Calculated properties

- AlMo₃ (Immm): LDA average volume per atom 14.9 A^3/atom
- cubic CaSiO₃ perovskite, biaxially strained by +4.5% in the (110) plane: r²SCAN+D3(BJ) average volume per atom 9.7 A^3/atom; vs measured: unstrained CaSiO3 (P-1): volume 12.18 Å³/atom (diffraction)
- MgZr2In3 (P4/mmm): r2SCAN average volume per atom 22.1 A^3/atom
- Zn2GaBiO6 (R3): r2SCAN average volume per atom 11.0 A^3/atom
- rutile (TiO₂): r²SCAN+D3(BJ) average volume per atom 10.3 A^3/atom; vs measured: volume 10.39 Å³/atom (300 K, diffraction)
- CoTe (P6₃/mmc): PBEsol average volume per atom 16.7 A^3/atom
- ordered TaV₂As₀.₅P₂.₅ (Cm): SevenNet-0 (machine-learned potential) average volume per atom 14.6 A^3/atom
- Ni₆Rh₃Sc₂Y (C2/m): GAM average volume per atom 14.6 A^3/atom
- Sn₅Se₇ (C2/m): LDA average volume per atom 25.5 A^3/atom
- FrPtH2 (Cmcm): OFR2 average volume per atom 22.3 A^3/atom
- r-BN (R3m), +2% uniaxial strain along [11-20]: GFN1-xTB (tight binding) average volume per atom 9.4 A^3/atom; vs measured: unstrained BN (F-43m): volume 5.91 Å³/atom (diffraction)
- YTeF (Cmcm): HISS average volume per atom 24.8 A^3/atom
- wolframite-type VInO₄ (P2/c), biaxially strained by -1.5% in the (001) plane: PBEsol average volume per atom 10.8 A^3/atom; vs measured: unstrained VInO4 (Cmcm): volume 13.53 Å³/atom (diffraction)
- In3GaAsP3 (R3m): BLYP average volume per atom 27.4 A^3/atom
- ordered K₀.₅Rb₀.₅AlSi (P4mm): r2SCAN average volume per atom 26.2 A^3/atom
- SnCdMgS₃ (P3m1): PET-OMat-S (machine-learned potential) average volume per atom 21.3 A^3/atom
- InPS₃Se (P1), under uniaxial strain of -1.5% in the [001] direction: N12 average volume per atom 25.7 A^3/atom
- Li₃PTeSe₃ (Cm): r2SCAN average volume per atom 24.6 A^3/atom
- GaIn₂Se₃ (C2/m): HSE06+D3(BJ) average volume per atom 26.3 A^3/atom
- ordered Cd₀.₅Zn₀.₅Se₀.₅Te₀.₅ (P3m1): PET-OMat-S (machine-learned potential) average volume per atom 29.7 A^3/atom
- CaSb₂TiO₆ (R3): PBEsol+U average volume per atom 13.9 A^3/atom
- ordered Ge₀.₁₂₅Si₀.₈₇₅ (I4̄2m), biaxially strained by +3% in the (001) plane: r2SCAN average volume per atom 21.2 A^3/atom
- GaCaBa (P4/nmm): r2SCAN average volume per atom 36.0 A^3/atom
- Zn₃Hf (I4/mmm): PET-OMAD-S (machine-learned potential) average volume per atom 15.6 A^3/atom